* Rb5Hg19 (I4/m, No. 87): DFT-PBEsol ΔE_f -0.22 eV/atom
* CdI2-type CaI2 (P-3m1), sheet, 1 layer: evGW0@r2SCAN computed lowest direct bandgap 8.494 eV
* MgNbZn2 (110) (P4/mmm, No. 123), 6.2 Å film: mBEEF (remark: doubtful: it includes the strain energy of another functional's geometry) surface energy γ 1.42 J/m²
* stillwellite-type lead borophosphate: DD-r2SCANH computed maximum gap around the Fermi energy 7.517 eV, computed energy of the lowest unoccupied state relative to the highest occupied state 7.517 eV
* Ti2Ir2Au (P4/mbm, No. 127), substitutional cobalt impurity at the iridium site, 1 in 12: hybrid DFT (HSE06) average DOS within approximately ±0.4 eV of the Fermi level 0.425 states/eV per atom
* carborundum (SiC) (P4_2/mnm, No. 136): PET-OMat-S (machine-learned potential) VRH shear modulus G 149.0 GPa, polycrystalline Young's modulus (Hill) 354.3 GPa, second-order elastic constant C11 353.8 GPa, second-order elastic constant C12 105.5 GPa, second-order elastic constant C13 77.40 GPa, second-order elastic constant C33 490.7 GPa; vs experiment: SiC (hexagonal (α)): shear modulus = 192 GPa (ceramic, 293 K, high purity, hot-pressed powder); SiC (phase not stated): Young's modulus = 420 GPa (ceramic)
* TiTaCo2 (110) (P4/mmm, No. 123), 6.0 Å film: MS0 (remark: doubtful: it includes the strain energy of another functional's geometry) surface energy γ 2.52 J/m²
* Sr2PdSn3 (Fmmm, No. 69): AM05+U average DOS within approximately ±0.4 eV of the Fermi level 0.453 states/eV per atom
* ordered Hf0.75Ti0.25S2 (R-3m, No. 166): DFT (LDA) computed lowest direct bandgap 0.494 eV
* ordered Sr0.75Ca0.25S (Cmmm, No. 65): WC bulk modulus 56 GPa
* ordered W0.75Mo0.25Se1.5Te0.5 (Cm, No. 8), substitutional chlorine impurity at the tellurium site, 1 in 4: hybrid DFT (HSE06) computed energy of the lowest unoccupied state relative to the highest occupied state 0.000 eV
* CoPd, (10-10) film, about 9 Å thick ({211} on the underlying cubic axes), with Cu for the outermost Pd: DFT-PBEsol total magnetic moment per atom 0.99 μ_B/atom
* Au2Sn3 (R-3c), (10-11) surface, 11.7 Å film: AM05 vacuum work function 4.31 eV
* In3AlAsSb3 (Pmm2), Ge substituting for Al, 1 in 4: DFT (r2SCAN) lattice constant a 4.526 angstrom, b-axis lattice constant 8.984 angstrom, lattice parameter c 6.294 angstrom, doped-site bond distance d_avg, averaged over the 4 nearest neighbours 2.688 angstrom, volumetric strain based on volume per atom 0.795 %
* Pt4AuSn (P2_1/m, No. 11): r2SCAN+SOC (remark: doubtful: it includes the strain energy of another functional's geometry) ΔE_f -0.15 eV/atom
* Ti4AgC3 (P63/mmc), Cu substituting for Ag, 16.7% Cu: HSEsol average DOS within approximately ±0.4 eV of the Fermi level 0.318 states/eV per atom
* ordered CdTe0.125Se0.5S0.375 (Cm, No. 8): DFT (r2SCAN) ΔE_f -0.73 eV/atom
* Pd3AuTe8 (C2/m, No. 12), neutral tellurium vacancy (site 3 of 3), 36-atom cell, from the pure elements: hybrid DFT (HSE06) (remark: doubtful: it includes the strain energy of another functional's geometry) formation enthalpy 0.80 eV
* KTlCl2 (R-3m), neutral K vacancy, 28-atom cell: DFT (LDA) computed maximum gap around the Fermi energy 3.345 eV, computed energy of the lowest unoccupied state relative to the highest occupied state 0.000 eV
* VGa2Al8 (P-1, No. 2), substitutional thallium impurity at the gallium site, 1 in 6: DFT (r2SCAN) lattice constant a 3.848 angstrom, b-axis lattice constant 6.591 angstrom, lattice parameter c 7.368 angstrom, doped-site bond distance d_avg, averaged over the 12 nearest neighbours 2.954 angstrom, volumetric strain based on volume per atom 2.327 %
* Mg2PdAl (P6_3/mmc, No. 194): BLYP (remark: doubtful: it includes the strain energy of another functional's geometry) ΔE_f -0.58 eV/atom
* ordered Si2Se0.5S0.5 (P-1, No. 2): DFT (LDA) ΔE_f -0.21 eV/atom
* Ca5Ga (P4/mmm, No. 123): MACE-MPA-0 (machine-learned potential) second-order elastic constant C44 17.73 GPa, Poisson's ratio (Voigt–Reuss–Hill average) 0.229, polycrystalline longitudinal sound velocity 4.271 km/s, aggregate shear-wave velocity V_S 2.531 km/s, Debye temperature Θ_D from the average sound velocity 252.6 K
* MoCo2, (001)-cut slab, about 8 Å thick ({0001} on the underlying hexagonal axes), with Al for the outermost Co: PBEsol+DMFT largest long-lived d-shell local moment in the paramagnetic state 0.381 μ_B, largest instantaneous d-electron local moment 1.773 μ_B, quasiparticle mass enhancement 1.442
* LuCl2Br (C2/m, No. 12): HSE06+D3(BJ) computed E_g 5.62 eV
* Ti2NbCN2 (100) (I4mm, No. 107), 6.1 Å film: DFT-PBEsol average DOS within approximately ±0.2 eV of the Fermi level 0.455 states/eV per atom
* Ta6PdRhPt4 (I4/mmm, No. 139): HISS volume per atom 15.8 Å³ per atom
* Sr2CaSnTe4 (P2/m, No. 10), neutral calcium vacancy, 32-atom cell, from the pure elements: vdW-DF2 formation enthalpy 5.21 eV
* elemental tin (Sn) (P4_32_12, No. 96): hybrid DFT (HSE06) volume per atom 30.7 Å³ per atom; vs experiment: Sn (I41/amd): volume = 27.05 Å³/atom (diffraction)
* AgCuAl3 (P-3m1), (11-20) surface, 8.4 Å film: optPBE-vdW average DOS within approximately ±0.2 eV of the Fermi level 0.349 states/eV per atom
* ZnMoF6 (R-3): PET-OMat-S (machine-learned potential) volume per atom 14.5 Å³ per atom
* ordered Mg0.5Cd0.25Zn0.25Se (I-42m, No. 121): DFT (r2SCAN) hole effective mass (harmonic mean over directions) 0.408 m_0